| formula | space group | system | functional | result | experiment |
|---|---|---|---|---|---|
| BaP2O6 | C2/c | - | N12 | calculated minimum direct band gap 5.642 eV | - |
| monoclinic CuH₃NBr | P2₁, monoclinic | - | HSE06 hybrid DFT | calculated minimum direct band gap 2.889 eV | - |
| monoclinic Ag₂AlInS₂Te₂ | C2, monoclinic | - | GW (G₀W₀@HSE06) | calculated minimum direct band gap 1.862 eV | - |
| orthorhombic ZrCl₂ (zirconium dichloride) | Fmm2, orthorhombic | - | vdW-DF2 | calculated minimum direct band gap 1.263 eV | - |
| RbKBa2Sb2 | P-6m2 | - | mTASK | calculated minimum direct band gap 2.352 eV | - |
| 2H-tungsten disulfide | - | +2.4% shear strain between [11-20] and [1-100] | r2SCAN+D3(BJ) | calculated minimum direct band gap 1.908 eV | unstrained WS2 (P63/mmc): smallest direct gap 1.97 eV (spectroscopic ellipsometry) |
| trigonal CaZrN₂O₈ | P-3, trigonal | - | HSE12 | calculated minimum direct band gap 5.517 eV; mh* (harmonic average over directions) 1.730 m₀ | - |
| monoclinic C₁₀H₄Br₄N₂ | Cc, monoclinic | at 2 GPa | HSE06+D3(BJ) | calculated minimum direct band gap 4.152 eV | - |
| Cs2K2HgSb2 | R-3m | - | HSE06 hybrid DFT | calculated minimum direct band gap 1.428 eV; mh* (harmonic average over directions) 1.187 m₀ | - |
| orthorhombic Ga₃Al₂AsNP₃ | C222₁, orthorhombic | +1% biaxial strain in the (001) plane | HSE06 hybrid DFT | calculated minimum direct band gap 1.879 eV | - |
| Ruddlesden-Popper strontium orthostannate | I4/mmm, tetragonal | -2% uniaxial strain along [110] | mTASK | calculated minimum direct band gap 5.226 eV | unstrained Sr2SnO4 (Cmce): optical gap 4.6 eV (roughly, at an unstated temperature, by optical absorption) |
| rhombohedral ScCuTe₂ | R-3m, rhombohedral | - | HSE06 hybrid DFT | calculated minimum direct band gap 1.620 eV; G_Hill 14.39 GPa; E_VRH 39.86 GPa; second-order elastic constant C11 98.69 GPa; second-order elastic constant C12 38.27 GPa; second-order elastic constant C13 38.69 GPa | - |